Computed values

crystal; space group; system; method; remark; result; experiment
LiSeO3F; C2/m; -; SevenNet-l3i5+D3(BJ) (machine-learned potential); -; bulk modulus 18 GPa; -
FeIrNi; I4mm; -; MN15-L; -; "density of states within about 0.2 eV of the Fermi level 0.891 states/eV per atom; mean Fermi velocity 3.868 10⁵ m/s; spin polarisation near the Fermi level -39.80 %; largest spin moment on one atom 3.192 μB"; -
Al5P3As2; Imm2; -; vdW-DF3-opt2; -; volume 21.6 Å³ per atom; -
vacancy-ordered double perovskite Rb2TeBr6; Fm-3m; -; PBEsol+SOC; -; hole mass (harmonic mean over directions) 1.760 m_e; -
MgCaO2; R-3m; -0.8% biaxial strain in the (0001) plane; SevenNet-l3i5 (machine-learned potential); -; volume 11.7 Å³ per atom; -
HfTaN2; I41/amd; -; SOGGA; -; volume 10.8 Å³ per atom; -
Ta3Cr; P4/mmm; -1% biaxial strain in the (100) plane; r²SCAN; -; lowest optical phonon at the zone centre (negative if imaginary) 92.20 cm⁻¹; -
KBa2BiO5; Immm; -2% biaxial strain in the (010) plane; MACE-MPA-0 (machine-learned potential); -; "energy relative to the unstrained cell 7.450 meV/atom; mean in-plane stress, positive in tension -3.070 GPa"; -
wurtzite ZnO; P63mc; -; HSE12s; -; volume 11.8 Å³ per atom; volume = 11.90 Å³/atom (293 K, diffraction)
V4AuAlC2; P-6m2; -; OFR2; doubtful: it includes the strain energy of another functional's geometry; energy of formation -0.53 eV per atom; -
PbSi4C5; P3m1; -; LDA; -; energy of formation 0.25 eV per atom; -
Mg3N2; P63/mmc; -2.25% biaxial strain in the (0001) plane; SG4; without LO-TO splitting; top optical phonon 702 cm⁻¹; -
KBeSb; P63/mmc; -; PET-OMAD-S+D3(BJ) (machine-learned potential); -; bulk modulus 43 GPa; -
FrK2TaO4; I-42m; -; LDA; -; hole mass (harmonic mean over directions) 2.204 m_e; -
Mg4ZnSe5; R3m; -; BLYP; -; volume 27.2 Å³ per atom; -
In3B2As5; R3m; -; SevenNet-l3i5 (machine-learned potential); -; "elastic constant C44 11.81 GPa; Poisson's ratio (Hill average) 0.402; Vickers hardness (empirical estimate) 1.573 GPa; longitudinal speed of sound in a polycrystal 3.438 km/s; transverse speed of sound in a polycrystal 1.391 km/s; elastic Debye temperature 165.3 K"; -